Calculated properties

Calculations on Hf₂AlC MAX phase with PBEsol yield an enthalpy of formation of -0.73 eV per atom. With r2SCAN, we obtain for tetragonal Fe₂Pt₃ in I4/mmm an enthalpy of formation of -0.32 eV per atom. With r2SCAN, we obtain for monoclinic Cu₂CrAlO₄ in C2/m an enthalpy of formation of -2.02 eV per atom. With HSE06, we obtain for cubic ZrNbAl₄ in F4̄3m an enthalpy of formation of -0.48 eV per atom. With LDA, we obtain for NbNi2Al3 in P4/mmm (remark: doubtful: it includes the strain energy of another functional's geometry) an enthalpy of formation of -0.58 eV per atom. Calculations on orthorhombic Ga₅AlN₆ in C222 with PBEsol yield an enthalpy of formation of -0.73 eV per atom. With r²SCAN+SOC, we obtain for rhombohedral ordered Ba₀.₅Ca₀.₅S in R3̄m an enthalpy of formation of -2.41 eV per atom. Calculations on orthorhombic ordered In₀.₄Al₀.₆As₀.₆Sb₀.₄ in Imm2 with SevenNet-0 (machine-learned potential) yield an enthalpy of formation of -0.28 eV per atom. Calculations on monoclinic Na₄AuI₂Cl in P2/m with r²SCAN+D4 yield an enthalpy of formation of -1.34 eV per atom. With PBEsol, we obtain for rhombohedral PbZn₄Se₂Te₃ in R3m an enthalpy of formation of -0.40 eV per atom. With LDA, we obtain for orthorhombic InSbS₃ in Pmn2₁ (remark: doubtful: it includes the strain energy of another functional's geometry) an enthalpy of formation of -0.42 eV per atom. Calculations on trigonal CsK₂I₃ in P3̄m1 with optB88-vdW yield an enthalpy of formation of -1.85 eV per atom. With PET-OMAD-S (machine-learned potential), we obtain for tetragonal RuGa₂ in I4/mmm an enthalpy of formation of -0.37 eV per atom. In experiments on RuGa2 (Fddd), the formation enthalpy is -123 kJ/mol (powder, high-temperature direct synthesis calorimetry). Calculations on ScTi2Nb3Mo3Ga3 in Cmm2 with r2SCAN yield an enthalpy of formation of -0.33 eV per atom. With MACE-MPA-0 (machine-learned potential), we obtain for tetragonal YAg₅As in P4/mmm an enthalpy of formation of -0.01 eV per atom. With HSE06, we obtain for rhombohedral In₂B₅P₃As₄ in R3m (remark: doubtful: this method may have relaxed the cell to another structure than the given one) an enthalpy of formation of 0.00 eV per atom. Calculations on Sr4OSe3 in R-3m with r2SCAN yield an enthalpy of formation of -2.40 eV per atom. With PBEsol, we obtain for HfMnGe in P-62m an enthalpy of formation of -0.56 eV per atom. With MACE-MPA-0 (machine-learned potential), we obtain for tetragonal Au₂Cu₂SnIn in I4mm an enthalpy of formation of -0.10 eV per atom. With PET-MAD-S 1.6+D3(BJ) (machine-learned potential), we obtain for triclinic KAgCdSeS in P1̄ an enthalpy of formation of -0.82 eV per atom. Calculations on orthorhombic Pb₃Sn₂Se₅ in Immm with PBEsol yield an enthalpy of formation of -0.50 eV per atom. With WC, we obtain for Ti2AgZn in I4/mmm (remark: doubtful: it includes the strain energy of another functional's geometry) an enthalpy of formation of -0.08 eV per atom. With PBEsol+D3(BJ), we obtain for cubic CsO₄Cl an enthalpy of formation of -0.85 eV per atom. As measured, CsO4Cl (H0_2, Pnma) has a formation enthalpy of -434.4 kJ/mol (298.15 K). Calculations on A15 Nb₃Ir with HSE06 (remark: doubtful: it includes the strain energy of another functional's geometry) yield an enthalpy of formation of -0.58 eV per atom. With PBEsol, we obtain for monoclinic FeLa₂TiO₆ in P2₁/c an enthalpy of formation of -2.96 eV per atom. With PET-MAD-S 1.6 (machine-learned potential), we obtain for trigonal ordered Ba₀.₅Sr₀.₅ZnSi₀.₅Sn₀.₅ in P3m1 an enthalpy of formation of -0.56 eV per atom. With MACE-MPA-0 (machine-learned potential), we obtain for hexagonal Ba₂AgCuBi₂ in P6̄m2 an enthalpy of formation of -0.59 eV per atom. With HSE06, we obtain for orthorhombic ordered SrSe₀.₂₅S₀.₅Te₀.₂₅ in Pmmm an enthalpy of formation of -2.16 eV per atom. Calculations on orthorhombic Nb₂Co₃Rh₃ in Fmmm with PBEsol yield an enthalpy of formation of -0.34 eV per atom. Calculations on tetragonal ordered Sn₀.₂Si₀.₈C in I4̄ with r2SCAN yield an enthalpy of formation of -0.11 eV per atom. With LAK, we obtain for trigonal SnNbS₃Se in P3m1 (remark: doubtful: it includes the strain energy of another functional's geometry) an enthalpy of formation of -0.72 eV per atom. With r²SCAN+rVV10, we obtain for NaAg3ZrS4 in P-43m an enthalpy of formation of -0.90 eV per atom.